Relaxed structures from a DFT study of Ti on Si's site in ZrSiO4 (I41/amd)

They can include metastable forms and reference structures, such as a clean host or a free molecule. Learned potentials proposed many of the starting structures, and made any amorphous part.

A periodic cell (O64Si15TiZr16, charge -2, net moment 2 μB), relaxed in HSE06:
96
Lattice="6.6226 -6.6226 5.988 6.6226 6.6226 5.988 -6.6226 -6.6226 5.988" pbc="T T T"
O -1.136 -1.61 2.644
O 1.264 -1.627 2.686
Si 0.032 -1.646 3.738
Zr 3.292 1.651 3.802
O 3.312 -2.873 4.173
O 3.327 -0.44 4.175
O 0.014 -2.876 4.809
O 0.017 -0.455 4.848
Zr -0.001 -4.969 5.24
Si 3.313 -1.655 5.24
O -4.512 -4.971 5.637
O 4.512 -4.952 5.632
O -2.085 -4.971 5.68
O 2.092 -4.955 5.671
O 4.545 1.64 5.676
O 2.116 1.641 5.763
O 2.095 -1.655 6.307
O 4.529 -1.64 6.305
Si -3.32 -4.966 6.736
Si 3.322 -4.936 6.742
Zr 0.004 -1.666 6.722
Zr 6.62 -1.676 6.678
Zr 6.606 4.975 6.693
Si 3.352 1.627 6.785
O 6.64 -6.266 6.908
O 6.628 -3.671 6.932
O -0.012 -6.167 7.137
O 0.001 -3.753 7.148
O 6.623 0.432 7.171
O 6.628 2.86 7.163
O -3.348 -6.177 7.812
O 3.358 -6.103 7.836
O -3.344 -3.749 7.805
O 3.342 -3.703 7.793
O 3.359 0.392 7.833
O 3.371 2.805 7.868
Zr -3.321 -8.268 8.226
Zr 3.326 -8.264 8.234
Si -0.005 -4.966 8.231
Ti 6.604 -4.988 8.234
Zr 3.323 -1.666 8.242
Si 6.625 1.649 8.237
O -1.262 -8.231 8.634
O 1.15 -8.22 8.6
O -1.223 -1.708 8.624
O 1.216 -1.707 8.62
O 5.412 -1.693 8.657
O 7.841 -1.69 8.663
O -1.222 -4.968 9.297
O 1.205 -4.962 9.305
O 5.424 1.643 9.331
O 7.837 1.655 9.32
O 7.92 -4.961 9.536
O 5.325 -4.951 9.559
Si -0.028 -8.239 9.683
Si -0.002 -1.696 9.688
Si 6.624 -1.665 9.732
Zr 3.323 1.669 9.73
Zr 9.925 1.658 9.746
Zr 3.321 -4.985 9.775
O 9.948 -2.872 10.145
O 9.935 -0.44 10.143
O 3.318 -9.514 10.2
O 3.295 -7.05 10.202
O 3.293 -2.876 10.162
O 3.312 -0.444 10.158
O -0.014 -9.475 10.705
O -0.001 -0.454 10.689
O -0.015 -7.046 10.792
O 0.001 -2.895 10.784
O 6.62 -2.857 10.832
O 6.621 -0.431 10.788
Zr 0.005 -11.591 11.18
Si 3.312 -8.281 11.238
Zr -0.001 -4.97 11.228
Si 3.308 -1.66 11.228
Si 9.932 -1.656 11.218
Zr 6.622 -4.963 11.276
O 2.073 -4.967 11.673
O 4.514 -4.969 11.767
O 2.096 -8.265 12.31
O 4.529 -8.278 12.312
O 2.092 -1.675 12.295
O 4.524 -1.655 12.298
O 8.699 -1.651 12.256
O 11.163 -1.673 12.255
Zr 6.637 -1.645 12.727
Si 3.272 -4.97 12.769
O 6.624 -6.2 13.17
O 6.618 -3.746 13.162
O 3.26 -6.192 13.832
O 3.261 -3.752 13.837
Zr 3.299 -8.291 14.221
Si 6.621 -4.969 14.222
O 5.391 -4.966 15.274
O 7.844 -4.973 15.282

A periodic cell (O64Si15TiZr16, charge +1, net moment 1 μB), relaxed in HSE06 with forces of up to 0.35 eV/Å left:
96
Lattice="6.6226 -6.6226 5.988 6.6226 6.6226 5.988 -6.6226 -6.6226 5.988" pbc="T T T"
O -1.208 -1.631 2.648
O 1.206 -1.621 2.646
Si -0.001 -1.638 3.738
Zr 3.37 1.656 3.788
O 3.324 -2.882 4.171
O 3.318 -0.444 4.166
O 0.003 -2.864 4.799
O -0.003 -0.42 4.812
Zr 0.002 -4.963 5.244
Si 3.312 -1.659 5.242
O -4.564 -5.008 5.708
O -2.112 -4.964 5.661
O 2.121 -4.964 5.66
O 4.576 -5.013 5.721
O 2.111 1.654 5.715
O 4.546 1.651 5.677
O 2.094 -1.654 6.313
O 4.53 -1.648 6.311
Zr 0.001 -1.664 6.727
Zr 6.623 -1.613 6.697
Zr 6.621 4.841 6.679
Si -3.312 -4.973 6.755
Si 3.315 -4.974 6.759
Si 3.333 1.653 6.765
O 6.616 -6.275 7.033
O 6.629 -3.664 7.016
O 0.002 -6.174 7.139
O 0.002 -3.754 7.14
O 6.623 0.437 7.162
O 6.624 2.842 7.166
O -3.318 -6.186 7.828
O 3.317 -6.188 7.831
O -3.322 -3.756 7.823
O 3.323 -3.755 7.824
O 3.339 0.438 7.838
O 3.35 2.873 7.833
Zr -3.302 -8.275 8.237
Zr 3.304 -8.276 8.238
Si 0.001 -4.964 8.219
Zr 3.316 -1.665 8.23
Si 6.623 1.632 8.25
Ti 6.621 -4.892 8.28
O -1.217 -8.248 8.626
O 1.218 -8.249 8.627
O -1.217 -1.68 8.632
O 1.218 -1.679 8.633
O 5.407 -1.675 8.654
O 7.84 -1.674 8.654
O -1.205 -4.971 9.304
O 1.205 -4.971 9.306
O 5.412 1.649 9.324
O 7.836 1.648 9.323
O 5.319 -4.938 9.445
O 7.924 -4.944 9.443
Si 0 -8.255 9.693
Si 0 -1.669 9.702
Si 6.624 -1.656 9.727
Zr 3.328 1.647 9.734
Zr 9.918 1.645 9.734
Zr 3.252 -4.966 9.777
O 3.3 -9.502 10.158
O 3.305 -7.066 10.157
O 3.289 -2.873 10.16
O 9.955 -2.874 10.159
O 3.306 -0.439 10.152
O 9.942 -0.439 10.153
O 0.001 -9.481 10.736
O 0 -7.051 10.786
O 0 -2.895 10.784
O 6.623 -2.874 10.808
O 0.001 -0.453 10.759
O 6.624 -0.438 10.803
Zr 0.007 -11.559 11.138
Si 3.312 -8.282 11.231
Zr -0.001 -4.989 11.218
Si 3.306 -1.653 11.227
Si 9.939 -1.654 11.226
Zr 6.623 -4.962 11.301
O 2.077 -4.971 11.665
O 4.511 -4.968 11.704
O 2.095 -8.269 12.3
O 4.53 -8.279 12.302
O 2.085 -1.652 12.3
O 4.519 -1.659 12.304
O 8.727 -1.659 12.303
O 11.16 -1.654 12.299
Zr 6.624 -1.642 12.707
Si 3.289 -4.969 12.753
O 6.622 -6.186 13.156
O 6.622 -3.741 13.153
O 3.285 -6.184 13.826
O 3.271 -3.749 13.822
Zr 3.308 -8.289 14.219
Si 6.623 -4.962 14.216
O 5.402 -4.956 15.287
O 7.845 -4.957 15.286

A periodic cell (O64Si15TiZr16, charge +2), relaxed in DD-RSH-CAM with forces of up to 0.17 eV/Å left:
96
Lattice="6.6226 -6.6226 5.988 6.6226 6.6226 5.988 -6.6226 -6.6226 5.988" pbc="T T T"
O -1.243 -1.739 2.675
O 1.167 -1.567 2.653
Si -0.036 -1.603 3.747
Zr 3.374 1.687 3.902
O 3.277 -2.849 4.14
O 3.31 -0.43 4.202
O 0.015 -2.822 4.826
O -0.043 -0.387 4.829
Zr 0.03 -4.943 5.244
Si 3.296 -1.657 5.25
O 4.492 -4.926 5.637
O -2.15 -4.977 5.665
O 2.092 -4.936 5.68
O 4.576 1.672 5.722
O 2.173 1.651 5.804
O -4.69 -5.04 5.938
O 2.098 -1.655 6.341
O 4.508 -1.677 6.321
Si 3.31 -4.959 6.744
Zr -0.013 -1.649 6.742
Zr 6.605 -1.625 6.725
Zr 6.579 4.842 6.719
Si -3.288 -4.959 6.763
Si 3.397 1.656 6.825
O 6.393 -6.253 7.06
O -0.029 -6.145 7.144
O 6.703 -3.682 7.063
O -0.032 -3.742 7.153
O 6.634 0.444 7.172
O 6.648 2.829 7.165
O 3.273 -6.164 7.826
O -3.447 -3.753 7.828
O -3.54 -6.111 7.893
Ti 7.582 -4.97 7.866
O 3.35 -3.786 7.866
O 3.393 0.446 7.878
O 3.37 2.862 7.882
Zr -3.341 -8.295 8.238
Zr 3.291 -8.274 8.245
Si -0.045 -4.947 8.22
O 6.006 -5.806 8.337
Zr 3.306 -1.662 8.257
Si 6.641 1.635 8.255
O -1.24 -8.215 8.633
O 1.185 -8.23 8.638
O 1.199 -1.665 8.665
O 5.402 -1.657 8.658
O 7.827 -1.667 8.679
O -1.22 -1.641 8.652
O -1.241 -4.959 9.297
O 1.162 -4.953 9.311
O 5.441 1.661 9.337
O 7.851 1.659 9.317
O 7.922 -4.784 9.606
Si -0.029 -8.227 9.702
Zr 3.142 -4.976 9.712
Si 6.604 -1.666 9.74
Si -0.014 -1.64 9.736
Zr 3.357 1.653 9.721
Zr 9.918 1.671 9.706
O 3.309 -7.072 10.139
O 3.247 -9.515 10.202
O 3.293 -2.866 10.161
O 9.967 -2.839 10.173
O 3.264 -0.428 10.178
O 9.921 -0.415 10.153
O -0.043 -9.452 10.746
O -0.019 -7.034 10.798
O -0.024 -2.875 10.803
O 6.539 -2.875 10.826
O -0.018 -0.436 10.816
O 6.617 -0.444 10.812
Zr -0.107 -11.514 11.121
Si 3.289 -8.274 11.238
Si 3.273 -1.65 11.238
Si 9.917 -1.626 11.235
Zr 0.016 -4.978 11.251
Zr 6.757 -4.938 11.368
O 4.556 -4.959 11.512
O 2.121 -4.97 11.631
O 4.502 -8.289 12.311
O 2.083 -8.225 12.311
O 2.062 -1.67 12.314
O 8.704 -1.654 12.304
O 4.473 -1.596 12.325
O 11.115 -1.65 12.321
Si 3.381 -4.956 12.665
Zr 6.596 -1.614 12.715
O 6.665 -6.154 13.181
O 6.658 -3.74 13.175
O 3.369 -6.149 13.763
O 3.35 -3.749 13.751
Zr 3.298 -8.231 14.223
Si 6.661 -4.946 14.247
O 5.415 -4.937 15.274
O 7.85 -4.947 15.344

A periodic cell (O64Si15TiZr16), relaxed in DD-RSH-CAM with forces of up to 0.36 eV/Å left:
96
Lattice="6.6226 -6.6226 5.988 6.6226 6.6226 5.988 -6.6226 -6.6226 5.988" pbc="T T T"
O -1.208 -1.643 2.666
O 1.208 -1.642 2.665
Si 0 -1.653 3.739
Zr 3.345 1.656 3.786
O 3.314 -2.863 4.166
O 3.325 -0.446 4.169
O 0 -2.865 4.812
O -0.001 -0.447 4.822
Zr 0.002 -4.968 5.241
Si 3.313 -1.655 5.239
O -4.521 -4.968 5.658
O -2.103 -4.968 5.667
O 2.103 -4.968 5.668
O 4.522 -4.967 5.659
O 2.116 1.655 5.721
O 4.534 1.655 5.68
O 2.105 -1.654 6.313
O 4.521 -1.644 6.311
Si -3.315 -4.968 6.74
Si 3.315 -4.968 6.741
Zr 0.002 -1.664 6.725
Zr 6.621 -1.624 6.695
Zr 6.622 4.934 6.694
Si 3.331 1.655 6.768
O 6.623 -6.26 7.02
O 6.624 -3.675 7.02
O 0 -6.174 7.149
O 0 -3.762 7.149
O 6.623 0.453 7.161
O 6.623 2.857 7.162
O -3.325 -6.176 7.814
O 3.326 -6.177 7.815
O -3.326 -3.76 7.814
O 3.325 -3.759 7.814
O 3.338 0.444 7.836
O 3.338 2.866 7.837
Zr -3.318 -8.272 8.236
Zr 3.318 -8.272 8.231
Si 0 -4.968 8.226
Ti 6.622 -4.968 8.235
Zr 3.318 -1.664 8.233
Si 6.623 1.655 8.242
O -1.21 -8.254 8.631
O 1.211 -8.253 8.632
O -1.21 -1.683 8.631
O 1.211 -1.683 8.632
O 5.414 -1.671 8.653
O 7.831 -1.67 8.653
O -1.202 -4.968 9.305
O 1.202 -4.968 9.306
O 5.418 1.655 9.32
O 7.828 1.655 9.319
O 5.329 -4.968 9.449
O 7.916 -4.969 9.448
Si 0 -8.259 9.701
Si 0 -1.676 9.7
Si 6.623 -1.661 9.727
Zr 3.319 1.654 9.742
Zr 9.927 1.654 9.747
Zr 3.278 -4.967 9.771
O 3.309 -9.485 10.154
O 3.299 -7.07 10.157
O 3.299 -2.866 10.157
O 9.947 -2.867 10.157
O 3.31 -0.451 10.154
O 9.937 -0.45 10.154
O 0 -9.474 10.748
O 0.001 -0.461 10.747
O 0 -7.057 10.789
O 0.001 -2.879 10.789
O 6.623 -2.866 10.81
O 6.622 -0.449 10.8
Zr -0.002 -11.591 11.176
Si 3.31 -8.278 11.229
Zr -0.001 -4.967 11.227
Si 3.31 -1.657 11.228
Si 9.935 -1.658 11.228
Zr 6.624 -4.968 11.278
O 2.089 -4.968 11.666
O 4.506 -4.968 11.708
O 2.102 -8.266 12.3
O 4.518 -8.277 12.303
O 2.102 -1.669 12.3
O 4.517 -1.659 12.302
O 8.728 -1.659 12.301
O 11.145 -1.67 12.299
Zr 6.624 -1.648 12.712
Si 3.291 -4.968 12.755
O 6.623 -6.18 13.154
O 6.622 -3.756 13.154
O 3.285 -6.178 13.825
O 3.285 -3.758 13.825
Zr 3.305 -8.286 14.225
Si 6.623 -4.968 14.222
O 5.41 -4.967 15.289
O 7.835 -4.967 15.29

A periodic cell (O64Si15TiZr16, charge -1, net moment 1 μB), relaxed in DD-RSH-CAM:
96
Lattice="6.6226 -6.6226 5.988 6.6226 6.6226 5.988 -6.6226 -6.6226 5.988" pbc="T T T"
O -1.209 -1.626 2.666
O 1.21 -1.626 2.665
Si 0 -1.653 3.734
Zr 3.292 1.651 3.812
O 3.309 -2.866 4.166
O 3.328 -0.453 4.169
O 0 -2.875 4.8
O 0 -0.472 4.841
Zr 0 -4.971 5.239
Si 3.312 -1.659 5.237
O -4.499 -4.971 5.635
O 4.5 -4.971 5.636
O -2.096 -4.971 5.676
O 2.097 -4.972 5.676
O 4.54 1.651 5.685
O 2.125 1.651 5.775
O 2.107 -1.662 6.31
O 4.517 -1.645 6.308
Si -3.318 -4.971 6.741
Si 3.318 -4.972 6.742
Zr 0.001 -1.669 6.718
Zr 6.623 -1.679 6.664
Zr 6.623 4.982 6.664
Si 3.353 1.651 6.788
O 6.623 -6.269 6.908
O 6.623 -3.674 6.908
O 0 -6.174 7.143
O 0 -3.769 7.143
O 6.623 0.441 7.164
O 6.623 2.861 7.164
O -3.345 -6.181 7.81
O 3.346 -6.181 7.81
O -3.345 -3.762 7.81
O 3.345 -3.761 7.81
O 3.363 0.436 7.85
O 3.363 2.866 7.85
Zr -3.325 -8.269 8.233
Zr 3.325 -8.269 8.231
Si 0 -4.971 8.231
Ti 6.623 -4.971 8.232
Zr 3.325 -1.673 8.233
Si 6.623 1.651 8.232
O -1.215 -8.232 8.614
O 1.216 -8.232 8.614
O -1.214 -1.711 8.614
O 1.215 -1.712 8.614
O 5.413 -1.694 8.654
O 7.833 -1.694 8.654
O -1.209 -4.971 9.3
O 1.209 -4.971 9.3
O 5.421 1.651 9.321
O 7.825 1.651 9.321
O 5.325 -4.971 9.556
O 7.921 -4.972 9.555
Si 0 -8.242 9.676
Si 0 -1.701 9.677
Si 6.623 -1.667 9.722
Zr 3.321 1.651 9.745
Zr 9.925 1.651 9.746
Zr 3.33 -4.971 9.799
O 3.314 -9.488 10.153
O 3.296 -7.077 10.156
O 3.296 -2.866 10.157
O 9.95 -2.866 10.157
O 3.314 -0.455 10.154
O 9.932 -0.455 10.154
O 0 -9.469 10.689
O 0 -0.473 10.689
O 0 -7.055 10.778
O 0 -2.889 10.779
O 6.623 -2.848 10.829
O 6.622 -0.445 10.788
Zr 0 -11.594 11.173
Si 3.311 -8.282 11.226
Zr 0 -4.972 11.227
Si 3.311 -1.66 11.226
Si 9.935 -1.66 11.226
Zr 6.623 -4.971 11.278
O 2.084 -4.972 11.673
O 4.498 -4.971 11.764
O 2.106 -8.267 12.295
O 4.517 -8.285 12.299
O 2.106 -1.676 12.296
O 4.516 -1.658 12.298
O 8.729 -1.658 12.298
O 11.14 -1.676 12.295
Zr 6.623 -1.651 12.707
Si 3.271 -4.972 12.776
O 6.623 -6.193 13.165
O 6.623 -3.75 13.164
O 3.26 -6.187 13.838
O 3.26 -3.756 13.838
Zr 3.298 -8.296 14.22
Si 6.623 -4.971 14.22
O 5.401 -4.971 15.275
O 7.845 -4.971 15.275

A periodic cell (O64Si15TiZr16, charge -2), relaxed in DD-RSH-CAM with forces of up to 0.12 eV/Å left:
96
Lattice="6.6226 -6.6226 5.988 6.6226 6.6226 5.988 -6.6226 -6.6226 5.988" pbc="T T T"
O -1.212 -1.625 2.669
O 1.213 -1.625 2.668
Si 0.001 -1.648 3.731
Zr 3.27 1.656 3.831
O 3.307 -2.865 4.172
O 3.329 -0.456 4.17
O 0.001 -2.875 4.793
O -0.001 -0.479 4.846
Zr 0 -4.968 5.24
Si 3.31 -1.658 5.239
O -4.488 -4.97 5.633
O 4.489 -4.964 5.634
O -2.092 -4.968 5.686
O 2.093 -4.969 5.686
O 4.549 1.655 5.699
O 2.136 1.656 5.805
O 2.104 -1.658 6.308
O 4.511 -1.641 6.309
Zr 6.623 -1.697 6.649
Zr 6.624 5.004 6.647
Si -3.32 -4.967 6.749
Si 3.32 -4.968 6.749
Zr 0 -1.661 6.715
Si 3.365 1.655 6.803
O 6.617 -6.284 6.866
O 6.632 -3.654 6.869
O 0.001 -6.17 7.143
O 0 -3.766 7.143
O 6.623 0.445 7.168
O 6.623 2.865 7.169
O -3.344 -6.18 7.811
O 3.344 -6.181 7.811
O -3.343 -3.755 7.811
O 3.342 -3.755 7.812
O 3.374 0.439 7.862
O 3.375 2.872 7.862
Zr -3.328 -8.26 8.234
Zr 3.33 -8.262 8.235
Si 0 -4.968 8.235
Ti 6.619 -4.972 8.234
Zr 3.329 -1.675 8.234
Si 6.623 1.655 8.233
O -1.217 -8.216 8.606
O 1.216 -8.217 8.606
O -1.216 -1.72 8.606
O 1.217 -1.721 8.605
O 5.41 -1.69 8.657
O 7.835 -1.688 8.657
O -1.21 -4.967 9.3
O 1.21 -4.968 9.299
O 5.421 1.655 9.325
O 7.825 1.655 9.325
O 5.307 -4.961 9.602
O 7.937 -4.971 9.599
Si 0 -8.225 9.665
Si 0.001 -1.711 9.665
Si 6.623 -1.666 9.719
Zr 3.349 -4.968 9.82
Zr 3.316 1.655 9.752
Zr 9.93 1.656 9.752
O 3.314 -9.487 10.16
O 3.295 -7.079 10.159
O 3.293 -2.856 10.158
O 9.95 -2.856 10.158
O 3.316 -0.448 10.159
O 9.933 -0.448 10.161
O -0.002 -9.454 10.663
O 0.002 -0.481 10.661
O 0 -7.042 10.768
O 0 -2.894 10.768
O 6.625 -2.833 10.835
O 6.622 -0.438 10.782
Zr 0.001 -11.59 11.2
Si 3.313 -8.281 11.228
Zr 0 -4.969 11.229
Si 3.313 -1.655 11.227
Si 9.932 -1.654 11.228
Zr 6.623 -4.967 11.255
O 2.074 -4.968 11.688
O 4.486 -4.969 11.795
O 2.112 -8.261 12.298
O 4.521 -8.283 12.296
O 2.112 -1.673 12.297
O 4.52 -1.654 12.296
O 8.726 -1.652 12.297
O 11.134 -1.675 12.298
Zr 6.623 -1.652 12.704
Si 3.257 -4.968 12.791
O 6.623 -6.192 13.169
O 6.623 -3.743 13.17
O 3.248 -6.185 13.851
O 3.248 -3.751 13.85
Zr 3.293 -8.296 14.222
Si 6.623 -4.968 14.222
O 5.398 -4.968 15.275
O 7.848 -4.967 15.274

A periodic cell (O64Si15TiZr16, charge +1, net moment 1 μB), relaxed in DD-RSH-CAM:
96
Lattice="6.6226 -6.6226 5.988 6.6226 6.6226 5.988 -6.6226 -6.6226 5.988" pbc="T T T"
O -1.201 -1.641 2.647
O 1.2 -1.637 2.646
Si 0 -1.645 3.735
Zr 3.368 1.656 3.789
O 3.324 -2.872 4.17
O 3.317 -0.45 4.166
O 0.002 -2.858 4.807
O -0.001 -0.432 4.809
Zr 0.001 -4.962 5.246
Si 3.312 -1.659 5.241
O -4.569 -5.01 5.706
O -2.126 -4.966 5.66
O 2.131 -4.966 5.659
O 4.575 -5.011 5.71
O 4.541 1.649 5.677
O 2.12 1.651 5.718
O 2.104 -1.656 6.315
O 4.523 -1.645 6.31
Si -3.324 -4.974 6.749
Zr 0.001 -1.666 6.729
Zr 6.624 -1.612 6.692
Zr 6.623 4.801 6.688
Si 3.326 -4.974 6.75
Si 3.335 1.652 6.766
O 6.626 -3.662 7.001
O 6.621 -6.266 7.057
O 0.001 -6.165 7.139
O 0.001 -3.761 7.144
O 6.623 0.436 7.164
O 6.623 2.822 7.165
O -3.336 -6.179 7.826
O 3.336 -6.178 7.828
O -3.328 -3.763 7.819
O 3.329 -3.763 7.819
O 3.342 0.445 7.838
O 3.352 2.863 7.834
Zr -3.309 -8.278 8.235
Zr 3.31 -8.278 8.237
Si 0 -4.965 8.22
Zr 3.314 -1.665 8.236
Ti 6.623 -4.832 8.304
Si 6.623 1.623 8.254
O -1.21 -8.243 8.62
O 1.21 -8.243 8.62
O -1.208 -1.675 8.637
O 1.209 -1.675 8.637
O 5.415 -1.68 8.655
O 7.832 -1.679 8.656
O -1.2 -4.973 9.302
O 1.2 -4.973 9.303
O 5.419 1.644 9.325
O 7.828 1.643 9.325
O 5.333 -4.924 9.447
O 7.913 -4.928 9.446
Si 0 -8.249 9.683
Si 0.001 -1.662 9.709
Si 6.623 -1.653 9.729
Zr 3.33 1.647 9.736
Zr 9.916 1.646 9.734
Zr 3.255 -4.966 9.779
O 3.3 -9.494 10.157
O 3.307 -7.073 10.155
O 3.286 -2.869 10.161
O 9.96 -2.868 10.16
O 3.304 -0.448 10.154
O 9.944 -0.448 10.154
O 0 -9.468 10.724
O 0 -7.055 10.78
O 0 -2.891 10.785
O 6.624 -2.867 10.807
O 0.001 -0.459 10.773
O 6.623 -0.444 10.804
Zr 0.002 -11.537 11.109
Si 3.312 -8.282 11.229
Zr 0.001 -4.991 11.213
Si 3.302 -1.656 11.227
Si 9.944 -1.656 11.228
Zr 6.622 -4.966 11.317
O 2.082 -4.974 11.665
O 4.503 -4.971 11.707
O 2.101 -8.267 12.298
O 4.52 -8.28 12.303
O 2.085 -1.658 12.298
O 4.508 -1.658 12.303
O 8.739 -1.658 12.304
O 11.162 -1.658 12.298
Zr 6.623 -1.638 12.702
Si 3.288 -4.971 12.754
O 6.623 -6.177 13.156
O 6.623 -3.75 13.151
O 3.282 -6.178 13.827
O 3.271 -3.759 13.822
Zr 3.31 -8.287 14.222
Si 6.623 -4.961 14.214
O 5.409 -4.955 15.282
O 7.837 -4.955 15.281
